Crystal	Symmetry	Case	experiment	Functional	Calculated lowest direct bandgap [eV]
AlN	F-43m	under uniaxial strain of +0.75% in the [111] direction	AlN (F-43m): smallest direct gap = 5.93 eV (film, spectroscopic ellipsometry)	DFT (LDA)	4.297